Calculations on a (101̄0)-oriented Lu₅Pb₃ surface (P6₃/mcm) with DFT (r2SCAN) yield an electron work function of 4.29 eV.
With DFT (r2SCAN), we obtain for NiTaO4 (I41md) a mean atomic volume of 10.6 A^3/atom.
With G0W0@r²SCAN, with spin-orbit coupling where it matters, at 300 K, we obtain for SrCaSn (Pnma) a DOS mass of holes mdh from G0W0 quasiparticle bands of 0.79 mₑ.
Calculations on TiGeO₄ (Cmmm) with Meep, on r²SCAN with the gap of HSE06 yield an efficiency of one zone of a flat lens at a wavelength of 633 nm of 41.1 %.
Calculations on Ba₂MgCoCr₂F₁₄ (C2/c) with r²SCAN+U (remark: the magnetic order is undecided) yield a total magnetic moment per atom of 0.00 Bohr magnetons per atom.
Calculations on Sc6Ni2N (P21/c) with DFT (r2SCAN) yield an E_form of -0.69 eV per atom.
Calculations on Ag2InBS4 (I-4) with r²SCAN+rVV10 yield a ρ_calc of 4.89 g/cc, an energy relative to the most stable decomposition products of 13 meV/atom and an E_coh of 3.89 eV per atom.
With r²SCAN+rVV10, we obtain for In₄BiP₃ (Amm2) a total magnetic moment per atom of 0.00 Bohr magnetons per atom.
Calculations on NaInTe₂ (Ibam) with r²SCAN+rVV10 yield an E_form of -0.73 eV per atom.
With DFT (r2SCAN), we obtain for Zr₄Zn₂O (Fd3̄m) an E_form of -1.05 eV per atom.
With r²SCAN+rVV10, we obtain for Sr₃TaSb₃O (Pnma) a phonon mean free path at 50% cumulative lattice thermal conductivity at room temperature (BTE, r2SCAN) of 25.1 nm and a r2SCAN BTE 4ph share of heat-carrying phonon scattering at room temperature of 6.1 %.
Calculations on V4Ga2N (I41/amd) with DFT (r2SCAN) yield a spin polarization of the current (negative for minority spin) of -4 %, a minimum plasma frequency over all directions of 1.49 eV, a largest plasma energy ħω_p along any direction of 2.20 eV, a product of bulk resistivity and electron mean free path of 28.3 10⁻¹⁶ Ω m², a (ρλ)_min (best transport axis) of 23.4 10⁻¹⁶ Ω m² and a resistivity scaling figure of merit ρ0 × λ (worst axis) of 49.1 10⁻¹⁶ Ω m².
With r²SCANh, we obtain for Zn₂GaO₂N (Cmc2₁) an E_form of -1.32 eV per atom.
With DFT (r2SCAN), we obtain for the (112) surface of La4Zn2O (I4/mmm) an electron work function of 3.17 eV.
With the Boltzmann equation for a metal (r²SCAN, scaled by Ziman's formula, with PBEsol's spin-orbit correction), we obtain for SbTe₅ (P2/m) a phonon-limited resistivity at 77 K from the Ziman formula (r2SCAN, including any spin-orbit correction) of 18.15 μΩ cm.
With DFT (r2SCAN), we obtain for TiNb₅C₄ (C2/m) an E_form of -0.66 eV per atom.
Calculations on zinc tetraborate (Cmcm) with Boltzmann equation in r²SCAN yield a wave-like tunneling fraction of the lattice thermal conductivity at room temperature from the Boltzmann transport equation with r2SCAN of 2.41 %, an anisotropy factor κ_lat(max)/κ_lat(min) at room temperature from the BTE with the r2SCAN meta-GGA of 1.21, a lattice contribution to the thermal conductivity along the least conducting axis at room temperature, calculated by solving the BTE with the r²SCAN functional of 20.88 W/mK, a mode-averaged phonon linewidth normalized by frequency at room temperature with the r2SCAN meta-GGA of 0.8 % and a mean phonon thermal conductivity at room temperature calculated with the r2SCAN functional of 23.59 W/mK.
With G0W0@r²SCAN, we obtain for Sc3NiC4 (Immm) an inelastic lifetime τ of 2 eV electrons in the G0W0 approximation of 5.4 fs, a G0W0 electron inelastic mean free path at 2 eV of 2.04 nm, a G0W0 electron inelastic mean free path at 5 eV of 0.5 nm, a quasihole lifetime at 2 eV from one-shot GW of 5.1 fs and an inelastic mean free path (IMFP) of 2 eV holes from G₀W₀ of 1.2 nm.
With r²SCAN with the gap of HSE06, with independent particles, we obtain for wurtz-kesterite Ag₂ZnSiS₄ a highest principal refractive index n_max (1550 nm) of 2.40.
Calculations on a (111)-oriented α-niobium subcarbide surface (Pnma) with DFT (r2SCAN) yield a surface energy σ of 2.91 J m⁻².
Calculations on zinc diarsenide (I4₁22) with r²SCAN+rVV10 yield a shear modulus μ of 33 GPa and a Young's modulus of 83 GPa.
With hybrid DFT (HSE06), we obtain for Zr3TiO8 (I-42m) a calculated bandgap of 5.20 eV.
When LiGaSe2 (Pna21) is measured, the band gap is 3.66 eV (at 80 K, from the optical absorption edge, on a single crystal). Calculations on β-NaFeO2-type lithium selenogallate with hybrid DFT (HSE06) yield a calculated Eg^dir of 3.26 eV.
With DFT (r2SCAN), we obtain for shandite-type Co₃In₂S₂ a quasi-static Q_LSPR (−ε1/ε2) at 633 nm of 0.00, a 633 nm reflectivity of 48 %, a mean interband contribution to Im ε between 800 and 2500 nm of 21.8, an average 700–1350 nm optical absorption per particle volume for a small spherical nanoparticle in water of 3.9 μm² per μm³ and an average 400–700 nm optical absorption per particle volume for a small spherical nanoparticle in water of 13.8 μm² per μm³.
With DFT (r2SCAN), we obtain for D019 Mn3Ga (P63/mmc) a mean atomic volume of 14.5 A^3/atom.
With DFT (PBEsol), we obtain for a (202̄1)-oriented NiAs-type titanium(II) sulfide surface a surface energy σ of 1.48 J m⁻².
In the lab, Zn2SnO4 (Fd-3m) shows an electronic permittivity of 4.13 (film, optical reflectance). With r²SCAN with independent particles and HSE06's gap, we obtain for dizinc stannate (R3̄) a constringence of 21.2, a polarization anisotropy of the absorption onset of 0.12 eV, an electronic contribution to the relative permittivity at the independent-particle level of 3.57, a maximum theoretical power conversion efficiency (PCE) of a solar absorber layer 500 nm thick of 3.2 % and an optical absorption coefficient α at 589 nm of 0.00 per μm.
Calculations on a (010)-oriented BaPtZn₂ surface (Cmcm) with DFT (r2SCAN) yield a surface energy σ of 0.62 J m⁻².
With DFT (r2SCAN), we obtain for Ag2SnTe2Se (Cmc21) a ρ_calc of 5.85 g/cc, an energy relative to the most stable decomposition products of 23 meV/atom and an E_coh of 2.87 eV per atom.
With DFT (r2SCAN), we obtain for a (110)-oriented Mg₃Au₂ surface (I4/mmm) a surface energy σ of 0.84 J m⁻².
With DFT (r2SCAN), we obtain for TiW₂O₈ (C2/c) an interband spacing to the next-higher band at the electron band edge of 0.51 eV, a smallest energy separation to the next band among states near the valence band maximum of 0.02 eV, a hole effective mass in the lightest direction of 1.82 mₑ, an effective hole mass mh* along the direction of largest mass of 5.28 mₑ, a depth of the highest opposite-spin valence state below the valence band maximum of 0.00 eV and an energy separation between the highest and second-highest valence bands at the VBM k-point of 0.12 eV.
Calculations on delafossite LuAgO₂ (R3̄m) with hybrid DFT (HSE06) yield a calculated Eg^dir of 4.37 eV, a ρ_calc of 8.26 g/cc and an energy relative to the most stable decomposition products of -14 meV/atom.